Pd₃Cu₅ (#65), ε_[001] = +1.6%, uniaxial by r2SCAN meta-GGA => lattice constant a 6.833 Å, lattice constant b 7.728 Å, lattice constant c 3.901 Å, density 10.27 g/cm³, mean distance to the nearest neighbour 2.557 Å, shortest distance from Pd to its first shell of neighbours 2.535 Å
Au2Sb (P63/mmc) by r2SCAN meta-GGA => formation energy 0.0 eV/atom
ScRhPdCu (#47) by r2SCAN meta-GGA => density 9.021 g/cm³, mean distance to the nearest neighbour 2.678 Å, lattice constant a 3.638 Å, lattice constant b 3.930 Å, lattice constant c 4.092 Å, mean distance from the Sc site to its 12 nearest neighbours 2.751 Å
Mg₂Sb₂O₇ (#12) by r2SCAN+D3(BJ)-ATM => volume 13 Å³/atom
Sr₂Ga₂Si₂PN₅ (#1) by DFT (PBEsol) => static dielectric constant 15
ZrRhSb (#216), biaxial ε∥ = +1%, (110) plane by r2SCAN meta-GGA => energy relative to the unstrained cell 3.148 meV/atom, mean in-plane stress, positive in tension 2.455 GPa
Ga₂NP (#160) by HSE06 hybrid DFT => volume 16 Å³/atom
Sr₂ZnO₂Br₂ (#12), biaxial ε∥ = -0.5%, (100) plane by r2SCAN meta-GGA (remark: without LO-TO splitting) => highest zone-center phonon 694 cm-1
calcium telluride (#194), P = 1.5 GPa, initial structure: wurtzite by GW (G0W0@HSE06) => computed band gap 3.8 eV [experimental value: CaTe (Fm-3m) at ambient pressure: optical gap = 4.1 eV]
NbRuP (#216) by DFT-LDA => bulk modulus 226 GPa
Cu₂HgGeTe₂SSe (#8) by DFT-LDA => density of states within about 0.2 eV of the Fermi level 0.086 states/eV per atom
antimony selenoiodide (#186) by rev-vdW-DF2 => volume 33 Å³/atom [experimental value: SbSeI (Pnma): volume = 31.15 Å³/atom (diffraction)]
CuAgCoBr₄ (#82) by HSE06 hybrid DFT => lowest optical phonon at the zone centre (negative if imaginary) 36.48 cm⁻¹
Eu₂FeH₆ (#225) by PBEsol+U => magnetic moment 1.6 μB/atom
B5P2AsBi2 (C2), at 20 GPa by PBEsol+D3(BJ) => volume 13 Å³/atom
Ag₂ZnSiSTe₃ (#8) by r2SCAN+SOC => electron effective mass 0.12 m_e
hafnium oxide (#137), biaxial ε∥ = -1.2%, (100) plane by DFT (PBEsol) => mean electronic relative permittivity 5.207, long-wavelength refractive index (mean over directions) 2.282 [experimental value: unstrained HfO2 (phase not stated): electronic permittivity = 4 (from refractive index squared), refractive index = 2.08 (at 480 nm)]
CsLiCdSe2 (I-4m2) by r2SCAN meta-GGA => hole mass (harmonic mean over directions) 0.709 m_e
SnSi₃ (#166), biaxial ε∥ = -1.5%, (0001) plane by HSE06 hybrid DFT => computed smallest direct gap 1.104 eV
Ge₂STe (#8), biaxial ε∥ = -1%, (001) plane by PET-MAD-S 1.6 (machine-learned potential) (remark: doubtful: it relaxed to a cell whose proportions differ from the given one's by over 8%) => energy relative to the unstrained cell 0.814 meV/atom, mean in-plane stress, positive in tension -0.536 GPa
In3AlAs4 (P3m1) by HISS+SOC => volume 27 Å³/atom
In₂GaAlSe₄ (#5) by DFT (PBEsol) => computed smallest direct gap 1.362 eV
Ba₃La₄O₉ (#155) by r2SCAN+D3(BJ) => electron effective mass 0.64 m_e
NbGeAs (#107) by PET-OMat-S (machine-learned potential) => volume 17 Å³/atom